Computed values

At the SOGGA11-X level, HfPdPb (F-43m) shows a calculated E_gap of 1.56 eV.

According to r2SCAN, SnGe3Pb6 (I-4m2) has a calculated E_gap of 0.00 eV.

According to r2SCAN, CoNi3Si4 (R3) has a calculated E_gap of 0.00 eV.

At the HISS level, Nb2Fe3Mo (R-3m) shows a calculated E_gap of 0.00 eV.

At the HSE06 level, La2Ag3Al4Ge (P-4m2) shows a calculated E_gap of 0.00 eV.

According to revM11, Ba3PbO4 (Cmmm) has a calculated E_gap of 7.96 eV.

According to DD-PBE0, C18H10F6 (P-1) (at 6 gigapascals) has a calculated E_gap of 1.82 eV.

According to HSE06, Al7PAs2Sb4 (R3m) (at 6 GPa) has a calculated E_gap of 1.02 eV.

At the HSE06 level, beta-SnSe shows a calculated E_gap of 0.49 eV. In experiments on SnSe (orthorhombic alpha-SnSe, Pnma), the band gap is 0.96 eV (single crystal, 300 K).

At the HSE06 level, Sc6WO12 (R-3) (+2.4% biaxial strain in the (0001) plane, other dimensions held) shows a calculated E_gap of 4.63 eV.

According to r2SCAN+D3(BJ), C12H12S4 (P21/c) (at 1 gigapascals) has a calculated E_gap of 1.45 eV.

According to HSEsol, SrMg5P4 (P-3m1) has a calculated E_gap of 1.82 eV.

At the PBEsol level, ErIrSi3 (I4mm) (uniaxial [001] strain of -0.8%) shows a calculated E_gap of 0.00 eV.

At the evGW0@PBEsol level, monoclinic AlNbO4 (C2/m) (uniaxial [010] strain of -0.75%) shows a calculated E_gap of 6.24 eV.

According to RS-DDH, ZnCdTe2 (P-4m2) (+3% uniaxial strain along [110]) has a calculated E_gap of 1.48 eV.

At the HSE12 level, Pt7Ni5 (Pmm2) (biaxial ε∥ = +1%, (010) plane) shows a calculated E_gap of 0.00 eV.